Calculated properties

## hexagonal MoVSe₄ (space group P-6m2, No. 187), on the lattice of MoVS4
DFT (LDA) results
electronic density of states near the Fermi level (within about 0.2 eV): 0.545 states/eV per atom
largest local spin magnetic moment μ_spin: 0.000 μB

## tetragonal MgHfRh₄Zn₂ (space group P4/mmm, No. 123)
GAM results
ΔHf: -0.66 eV per atom

## PtCd5 (space group P-62m), on the lattice of PtAg5
optB88-vdW results
electronic density of states near the Fermi level (within about 0.2 eV): 0.259 states/eV per atom

## orthorhombic SrCaIr₄Ge₄ (space group Cmmm, No. 65), +0.5% biaxial strain in the (001) plane
SCAN results
V/N: 18.2 Å3/atom

## tetragonal Ga₅PAs₄ (space group I-4m2, No. 119), -1.6% biaxial strain in the (001) plane
GFN1-xTB (tight binding) results
E(ε) − E(0): 3.571 meV/atom
mean in-plane stress σ∥ (positive = tensile): -1.525 GPa

## rock-salt ScN (space group Fm-3m)
WC results
V/N: 11.2 Å3/atom
measured: volume 11.39 Å³/atom (diffraction)

## hexagonal BaCdGe (space group P6₃/mmc, No. 194), on the lattice of BaAuGe
r2SCAN+rVV10 results
electronic density of states near the Fermi level (within about 0.2 eV): 0.263 states/eV per atom

## monoclinic Cu₂Br₃Cl (space group Pm, No. 6)
MACE-MPA-0 (machine-learned potential) results
remark: doubtful: it includes the strain energy of another functional's geometry
ΔHf: -0.49 eV per atom

## monoclinic tungsten trisulfide (WS₃) (space group P2₁/c, No. 14)
DFT-r2SCAN results
remark: doubtful: it includes the strain energy of another functional's geometry
ΔHf: -0.40 eV per atom

## rhombohedral Li₄RaSb₂ (space group R-3m, No. 166)
r2SCAN+rVV10 results
ΔHf: -0.88 eV per atom

## orthorhombic Sn₅Si₃ (space group Amm2, No. 38)
MACE-MPA-0 (machine-learned potential) results
ΔHf: 0.14 eV per atom

## monoclinic RbTl₂CO₃F (space group P2₁/m, No. 11)
SevenNet-0 (machine-learned potential) results
highest phonon frequency at q = 0 for the cell used in the calculation: 1374 cm^-1

## Zr3B4 (space group Immm), on the lattice of Nb3B4
DFT-HSE06 results
calculated energy gap: 0.00 eV

## hexagonal GaTe (space group P63/mmc)
HSE06+D3(BJ) results
calculated energy gap: 0.60 eV
measured: GaTe (P63/mmc): smallest direct gap 1.45 eV (film, optical transmission)

## In3PTe2 (space group I4/mmm)
DFT-PBEsol results
electronic density of states near the Fermi level (within about 0.2 eV): 0.272 states/eV per atom

## LiYS2 (space group I41/amd)
DFT-HSE06 results
calculated energy gap: 2.94 eV

## orthorhombic CaMgTi₄O₈ (space group Amm2, No. 38)
HISS results
V/N: 10.2 Å3/atom

## rock-salt zinc oxide
DFT-PBEsol results
V/N: 9.8 Å3/atom
measured: ZnO (P63mc): volume 11.80 Å³/atom (diffraction)

## HgZrF6 (space group R-3)
r2SCANh+SOC results
calculated energy gap: 5.44 eV

## tetragonal LaNiIn₃ (space group I-4m2, No. 119)
DFT-PBEsol results
ΔHf: -0.26 eV per atom

## monoclinic Li₂CaThTe₄ (space group P2/m, No. 10)
DFT-HSE06 results
B0: 31 GPa

## LaNiO4 (space group P-1), -1% uniaxial strain along [001]
PBEsol+SOC results
electronic density of states near the Fermi level (within about 0.2 eV): 0.521 states/eV per atom
largest local spin magnetic moment μ_spin: 0.505 μB
maximum on-site orbital magnetic moment (absolute value): 0.072 μB

## trigonal zinc selenide (ZnSe) (space group P3m1, No. 156), on the lattice of ZnS
DFT-HSE06 results
calculated energy gap: 3.05 eV
measured: unstrained ZnSe (phase not stated): band gap 2.83 eV (10 K)

## Cd2Zn2STe3 (space group Amm2)
DFT-HSE06 results
calculated energy gap: 1.18 eV

## trigonal Sc₂HfRh₂ (space group P-3m1, No. 164)
DFT-HSE06 results
calculated energy gap: 0.00 eV

## rhombohedral Cd₄SSe₃ (space group R3m, No. 160), +2% biaxial strain in the (0001) plane, other dimensions held
PET-OMat-S (machine-learned potential) results
E(ε) − E(0): 7.433 meV/atom
mean in-plane stress σ∥ (positive = tensile): 1.969 GPa

## hexagonal BaZnGe (space group P6₃/mmc, No. 194), +0.8% biaxial strain in the (0001) plane
DFT-HSE06 results
remark: without LO-TO splitting
top zone-centre optical mode: 186 cm^-1

## trigonal HfTaSi₂C₄ (space group P3m1, No. 156)
rMS-RPBEl results
ΔHf: -0.03 eV per atom

## tetragonal MgAg₂TiS₄ (space group I-42m, No. 121)
DFT (LDA) results
V/N: 21.2 Å3/atom

## tetragonal EuCuSF (space group P4/nmm, No. 129)
DFT-r2SCAN results
remark: without LO-TO splitting
top zone-centre optical mode: 323 cm^-1

## orthorhombic AlPt (space group Pmma, No. 51)
WC results
calculated energy gap: 0.00 eV
measured: AlPt (P213): band gap 0 eV (a metal, no gap)

## monoclinic Mg₂Si₂PSbAs₂ (space group C2, No. 5), -1.5% biaxial strain in the (001) plane
DD-RSH-CAM results
calculated minimum direct band gap: 1.544 eV